DFT results

tetragonal intermetallic Lu$_{4}$Co$_{3}$Al$_{16}$ (P4/mmm) | PBE | cell parameter a: 5.975 Å | lattice parameter c: 11.05 Å
tetragonal ZnLaSbO (P4/nmm) | PBE | cell parameter a: 4.247 Å | lattice parameter c: 9.650 Å | density ρ: 6.526 g cm⁻³ | mean nearest-neighbour (NN) spacing: 2.579 Å; vs measured: a = 4.227, c = 9.538 Å (ZrCuSiAs type, tetragonal, 300 K, X-ray diffraction)
rock-salt LiBr, P = 1 GPa | r2SCAN | cell parameter a: 5.400 Å | density ρ: 3.663 g cm⁻³ | mean nearest-neighbour (NN) spacing: 2.700 Å | shortest Li–neighbor distance in the first coordination shell: 2.700 Å | first-shell Li bond distance (max.): 2.700 Å | volume change: -3.081 %; vs measured: LiBr (NaCl structure, Fm-3m) at ambient pressure: a = 5.49 Å (x-ray diffraction), density 3.464 g/cm³
ReMoO6 (P4/mmm), at 2.5 GPa | PBEsol | cell parameter a: 3.763 Å | lattice parameter c: 7.536 Å | density ρ: 5.884 g cm⁻³ | mean nearest-neighbour (NN) spacing: 1.873 Å | avg. NN distance at the Re site (6 neighbors): 1.874 Å
monoclinic ordered Mg$_{0.5}$Zn$_{0.5}$O (Cm) | PBE | cell parameter a: 11.92 Å | unit cell dimension b: 3.302 Å | lattice parameter c: 7.717 Å | density ρ: 4.115 g cm⁻³ | mean nearest-neighbour (NN) spacing: 1.991 Å | angle between the a and c axes of the conventional cell: 104.0 deg
ZrNi2 (Fd-3m) | PBE | cell parameter a: 6.970 Å | density ρ: 8.184 g cm⁻³ | mean nearest-neighbour (NN) spacing: 2.606 Å; vs measured: a = 6.902 Å (polycrystal, powder XRD)
monoclinic tantalum tungsten nitride (TaWN$_{2}$) (Cm), (001) plane strained biaxially by +1.6% | r2SCAN | cell parameter a: 17.16 Å | unit cell dimension b: 3.160 Å | lattice parameter c: 5.534 Å | density ρ: 13.05 g cm⁻³ | mean nearest-neighbour (NN) spacing: 2.022 Å | shortest Ta–neighbor distance in the first coordination shell: 2.009 Å
tetragonal Hf$_{4}$CN$_{3}$ (I4/mmm), P = 4 GPa | r2SCAN | cell parameter a: 4.517 Å | lattice parameter c: 9.067 Å | density ρ: 13.79 g cm⁻³ | mean nearest-neighbour (NN) spacing: 2.244 Å | shortest Hf–neighbor distance in the first coordination shell: 2.219 Å | first-shell Hf bond distance (max.): 2.314 Å
zinc-blende InSb, ε_[111] = -0.5%, uniaxial | r2SCAN | cell parameter a: 6.550 Å | density ρ: 5.591 g cm⁻³ | mean nearest-neighbour (NN) spacing: 2.833 Å | shortest In–neighbor distance in the first coordination shell: 2.833 Å | first-shell In bond distance (max.): 2.838 Å | ⟨ε$_{⊥}$⟩: 0.133 %; vs measured: unstrained InSb (F-43m): a = 6.478 Å (300 K), density 5.77 g/cm³ (300 K)
orthorhombic ordered GeS$_{0.25}$Se$_{0.75}$ (Pmmm) | r2SCAN | cell parameter a: 3.934 Å | unit cell dimension b: 5.571 Å | lattice parameter c: 7.871 Å | density ρ: 5.386 g cm⁻³ | mean nearest-neighbour (NN) spacing: 2.764 Å
tetragonal intermetallic FeGa$_{3}$ (P4$_{2}$/mnm), (001) plane strained biaxially by +1% | r2SCAN | cell parameter a: 6.248 Å | lattice parameter c: 6.420 Å | density ρ: 7.023 g cm⁻³ | mean nearest-neighbour (NN) spacing: 2.365 Å | shortest Fe–neighbor distance in the first coordination shell: 2.357 Å | first-shell Fe bond distance (max.): 2.775 Å; vs measured: unstrained FeGa3 (P42/mnm): a = 6.266, c = 6.559 Å (Guinier X-ray powder diffraction)
InGa3AlN5 (Cm) | PBE | cell parameter a: 10.84 Å | unit cell dimension b: 3.256 Å | lattice parameter c: 8.006 Å | density ρ: 5.690 g cm⁻³ | mean nearest-neighbour (NN) spacing: 1.958 Å